Within GFN1-xTB (tight binding), SiGe (Amm2) (+2.4% biaxial strain in the (100) plane) is found to have an atomic volume of 23.9 Å^3/atom.
Within PBEsol, Nb4VN5 (I4/mmm) (+3% biaxial strain in the (100) plane) is found to have a c of 22.44 angstrom, a volumetric mass density of 7.780 g cm⁻³, a mean nearest-neighbour distance of 2.148 angstrom, a minimum first-shell distance around Nb of 2.173 angstrom, a longest center-to-vertex distance in the Nb coordination polyhedron of 2.352 angstrom and an out-of-plane strain ε⊥ for the (100) orientation of -2.572 %.
BiKTe2 (R-3m) (on the lattice of TlBiTe2) was studied in PBEsol, where its calculated electronic band gap equals 0.99 eV.
Within LDA (VWN), MgGeO2 (P4mm) is found to have an electron effective mass m* of 0.77 m_e.
Fe3Se4 (C2/m) (no spin) was studied in PBEsol, where its atomic volume equals 15.0 Å^3/atom. In the lab, Fe3Se4 (C2/m) shows a volume of 17.70 Å³/atom (diffraction).
Sb8Te9 (R-3m) (+1% uniaxial strain along [11-20]) was studied in PBE+D3(BJ), where its atomic volume equals 31.4 Å^3/atom. Experiment gives unstrained Sb8Te9 (R-3m) a volume of 31.85 Å³/atom (293 K, diffraction).
Ta2NS (Amm2) (+1.2% uniaxial strain along [010]) was studied in PBEsol, where its D(E) averaged from about 0.4 eV below to about 0.4 eV above EF equals 0.445 states/eV per atom, its E_strain equals 1.306 meV per atom and its applied uniaxial stress (σ > 0 for tension) equals 2.605 GPa.
Within r2SCAN, Cd3ZnSe4 (Pm) (+0.8% uniaxial strain along [100]) is found to have a cell parameter a of 7.020 angstrom, a b-axis length of 4.228 angstrom, a c of 7.372 angstrom, a volumetric mass density of 5.453 g cm⁻³, a mean nearest-neighbour distance of 2.561 angstrom and a minimum first-shell distance around Zn of 2.470 angstrom.
TiTaN (P4/nmm) (-1% biaxial strain in the (100) plane) was studied in PBEsol, where its D(E) averaged from about 0.2 eV below to about 0.2 eV above EF equals 0.988 states/eV per atom.
Within r2SCAN, AlSb (F-43m) (+4.5% biaxial strain in the (111) plane) is found to have an E_strain of 41.36 meV per atom and an avg. in-plane stress (+ = tension) of 4.803 GPa.
Within PBE, Sr2MoO4 (I4/mmm) (on the lattice of Sr2MnO4) is found to have a calculated electronic band gap of 0.00 eV. As measured, unstrained Sr2MoO4 (I4/mmm) has a band gap of 0 eV (a metal, no gap).
Si7C6Ge (Imm2) (+1.6% uniaxial strain along [001], other dimensions held) was studied in PBE, where its D(E) averaged from about 0.4 eV below to about 0.4 eV above EF equals 0.075 states/eV per atom, its E_strain equals 2.654 meV per atom and its applied uniaxial stress (σ > 0 for tension) equals 4.883 GPa.
Within PET-OMat-S (machine-learned potential), BiSnCuAg (P3m1) is found to have a bulk modulus of 55 GPa.
La2CF (R-3m) was studied in PBEsol, where its atomic volume equals 18.9 Å^3/atom.
Within PBEsol, Mo2TaN3 (P-3m1) is found to have a D(E) averaged from about 0.2 eV below to about 0.2 eV above EF of 0.555 states/eV per atom.
Al2PAs (P3m1) was studied in PBEsol, where its calculated min. direct gap equals 1.886 eV.
Within MACE-MPA-0+D3(BJ) (machine-learned potential), Zn3Hg3STe5 (P3m1) is found to have a minimum optical phonon frequency ω_min at the Γ point (imaginary modes negative) of 16.78 cm⁻¹.
AlGaAs2 (P-4m2) (-1.5% biaxial strain in the (001) plane) was studied in PBEsol, where its atomic volume equals 22.4 Å^3/atom.
ZrPCl (P3m1) was studied in PET-OMAD-S+D3(BJ) (machine-learned potential), where its bulk modulus equals 37 GPa.
CdMnTe2 (P4/mmm) was studied in LDA (remark: not the ground state), where its bulk modulus equals 62 GPa. Measurements on Cd0.5Mn0.5Te (alloy, zincblende, F-43m) find a bulk modulus of 40 GPa (ultrasonic).
Within PBE, FePtAs (P-62m) (-2.4% biaxial strain in the (0001) plane) is found to have an atomic volume of 14.9 Å^3/atom.
Ga3AlSb4 (Cm) (Cm order with 46% unlike pairs) was studied in PET-OMat-S (machine-learned potential), where its atomic volume equals 30.1 Å^3/atom.
EuReSbBi (I4/mmm) was studied in PBE (remark: doubtful), where its D(E) averaged from about 0.2 eV below to about 0.2 eV above EF equals 0.970 states/eV per atom and its spin polarization P close to the Fermi level equals 34.09 %.
ZnMgSi2O6 (Cm) (-1% uniaxial strain along [010]) was studied in optB88-vdW, where its electron effective mass m* equals 0.39 m_e.
Within rev-vdW-DF2, ZnCdSSe (P-6m2) is found to have a calculated min. direct gap of 1.054 eV. In the lab, Cd0.5Zn0.5S0.5Se0.5 (wurtzite, P63mc) shows a band gap of 2.45 eV (film, 300 K, optical transmission).
Within PBE, Sn2CdMgO6 (Cm) (-2% uniaxial strain along [100]) is found to have an electron effective mass m* of 0.23 m_e.
Within r2SCAN, WMoO6 (Amm2) is found to have a calculated min. direct gap of 1.858 eV.
NbTa2P3 (P3m1) was studied in r2SCAN, where its ΔHf equals -0.19 eV/atom.
Within PET-OMAD-S+D3(BJ) (machine-learned potential), alpha-HScO2 (Pnma) is found to have an atomic volume of 9.4 Å^3/atom.
Within LDA, Zr2N2S (P63/mmc) (+1.5% uniaxial strain along [1-100]) is found to have a minimum optical phonon frequency ω_min at the Γ point (imaginary modes negative) of 73.79 cm⁻¹, an average ε∞ of 9.805 and a directionally averaged long-wavelength refractive index of 3.131.
Al4Se3S (P3m1) (+2.4% biaxial strain in the (0001) plane) was studied in r²SCAN+rVV10, where its harmonic mean of the directional hole effective masses equals 0.518 m_e.
MgCd2N2 (I4/mmm) was studied in PBEsol, where its volumetric mass density equals 6.139 g cm⁻³, its mean nearest-neighbour distance equals 2.123 angstrom, its cell parameter a equals 3.385 angstrom, its c equals 13.09 angstrom and its Mg-site bond length averaged over the 2 nearest neighbours equals 1.957 angstrom.